PdSe6I2 in P-1, sheet, 4 layers by HSE03 => theoretical smallest direct gap 1.540 eV
Zr2N2Se in P63/mmc, hexagonal, (10-11)-oriented surface, 12.2 Å thin film by HISS => theoretical smallest direct gap 2.161 eV
In3Al2N4As in R3m, rhombohedral, (11-20)-oriented surface, 3.5 Å thin film by hybrid DFT (HSE06) => theoretical smallest direct gap 2.529 eV
KClF2 in R-3m, (11-20) surface, 8.6 Å film by hybrid DFT (HSE06) => theoretical smallest direct gap 5.311 eV
ordered Mg0.2Hg0.8S0.2Te0.8 in I-4m2, tetragonal, (100)-oriented surface, 4.5 Å thin film by DFT (r2SCAN) => theoretical smallest direct gap 1.090 eV
Li2TeCl6 in P-31m, sheet, 2 layers by rVV10 => theoretical smallest direct gap 2.773 eV
strontium titanium oxide (SrTiO3) in P21/m, monoclinic, (010)-oriented surface, 5.8 Å thin film by HSE12s => theoretical smallest direct gap 5.210 eV [experiment: bulk SrTiO3 (cubic perovskite, Pm-3m): smallest direct gap = 3.77 eV (single crystal, 300 K, spectroscopic ellipsometry)]
Zn6Se5Te in P31m, trigonal, (10-10)-oriented surface, 6.0 Å thin film by DFT (LDA) => theoretical smallest direct gap 2.052 eV
Ba2NbN3 in C2/c, monoclinic, (001)-oriented surface, 19.7 Å thin film by HSE12s => theoretical smallest direct gap 2.889 eV
InSe2 in C2/m, monoclinic, two-dimensional crystal, 3 monolayers by HLE16 => theoretical smallest direct gap 1.185 eV
CsNaPtAs2 in Cmcm, (100) surface, 13.6 Å film by HISS => theoretical smallest direct gap 1.465 eV
Li3Ba2TaN4 in C2/c, monoclinic, (001)-oriented surface, 4.8 Å thin film by hybrid DFT (HSE06) => theoretical smallest direct gap 1.922 eV